Calculated properties

With PET-OMat-S (machine-learned potential), we obtain for Ba2CoAuN (P4/mmm) (-0.5% biaxial strain in the (001) plane) a total energy per atom referenced to zero strain of 0.493 meV per atom and a half-trace of the in-plane stress tensor (compression negative) of -0.658 GPa.
Calculations on IrU (No. 14) (+1.5% uniaxial strain along [010]) with CHGNet 0.3.0 (machine-learned potential) yield an atomic volume of 20.4 Å^3/atom. Experiment gives unstrained IrU (P21) a volume of 20.57 Å³/atom (diffraction).